We ran r2SCAN+rVV10 on Mg4MnTe4S [I-4] and found that its volume is 30 Å³/atom.
When B1 Fe2 O4 [Fd-3m] is calculated with PBE, the net magnetic moment is 0.0 μB/atom.
When KNiBr3 [Pnma] is calculated with r2SCAN+rVV10, the largest atomic moment is 1.46 μB, the magnetisation is 0.00 T and the lead of parallel spins over the best other order is -172 meV per magnetic atom.
When Tb3Ta2B10 [C2/m] (no spin) is calculated with PBE, the shear modulus is 199 GPa and the Young's modulus is 457 GPa.
When La2Ir5B4 [Fmmm] is calculated with r²SCAN, the shear modulus is 120 GPa and the Young's modulus is 303 GPa.
When Ca1 Ni5 [P6/mmm] (double counting: fixed, kelvin: 600) is calculated with PBEsol+DMFT at 600 K with a fixed double counting, paramagnetic, the paramagnet's gap by DMFT is 0.0 eV, the mass enhancement by DMFT is 1.9, the electronic heat capacity coefficient γ by DMFT, per formula unit is 42.7 mJ/(mol K²), the paramagnet's largest lasting local moment along one axis by DMFT is 0.3 μB and the largest instantaneous local moment along one axis by DMFT is 1.01 μB.
When Cd1 Ho1 [Pm-3m] is calculated with r²SCAN, the volume is 25 Å³/atom.
We ran HSE06 on Cs2KAg3Sb2 [R-3m] and found that its calculated band gap is 1.9 eV.
We ran r2SCAN+U on Co1 Ir3 O14 Pr4 [R-3m] (NM calculation) and found that its bulk modulus is 200 GPa.
We ran r²SCAN on As3 Co2 S3 [R3] and found that its volume is 17 Å³/atom.
We ran r²SCAN on double perovskite BaYMn2O6 [C2/m] and found that its calculated band gap is 0.0 eV.
In experiments on AlPO4 (P3221), the electronic permittivity is 2.35 (along c, optical value quoted from Weber's handbook). We ran r²SCAN on AlPO4 [P21] and found that its electronic permittivity by r2SCAN is 2.05.